When the (010) orthorhombic In2GaSb2As surface [Imm2] (13.3 Å film) is calculated with HSEsol, the calculated lowest direct bandgap is 0.553 eV.
When the (001) surface of GeSiO4 [C2] (19.0 Å film) is calculated with PBEsol, the calculated lowest direct bandgap is 2.832 eV.
When the (10-10) surface of wurtzite AlN [P63mc] (13.5 Å film) is calculated with PBE, the calculated lowest direct bandgap is 2.783 eV. In experiments on bulk AlN (wurtzite, P63mc), the band gap is 6.2 eV (300 K, direct).
When the (010) orthorhombic In2AlAs3 surface [Imm2] (6.3 Å film) is calculated with HSE06@PBE, the calculated lowest direct bandgap is 1.578 eV.
We ran HSE06@PBE on CuPt-ordered Ga0.5Al0.5As and found that its calculated lowest direct bandgap is 1.559 eV.
We ran PBE on the (100) tetragonal HfO2 surface (3.6 Å film) and found that its calculated lowest direct bandgap is 4.035 eV. When bulk HfO2 (monoclinic, P21/c) is measured, the smallest direct gap is 5.61 eV (powder, 300 K, diffuse reflectance).
We ran HSE06@PBE on WMoTe4 [Cm] and found that its calculated lowest direct bandgap is 1.393 eV.
We ran HSE06 on monoclinic ordered AlP0.75As0.25 [Cm] and found that its calculated lowest direct bandgap is 2.431 eV.